Compound; Space group; Case; Theory; V/N [Å^3/atom]; experiment
Zr4CN3; P2/m; -; MACE-MPA-0 (machine-learned potential); 12.5; -
TiAg2NaF7; Cm; -; PET-MAD-S 1.6+D3(BJ) (machine-learned potential); 12.7; -
CaC2-type barium peroxide; -; uniaxial strain ε = -1.5% along [110]; HSE06; 16.4; unstrained BaO2 (I4/mmm): volume 16.52 Å³/atom (diffraction)
ZrHfS4; P2/m; (001)-plane biaxial strain: -2.4%; r2SCAN+D3(BJ); 21.5; -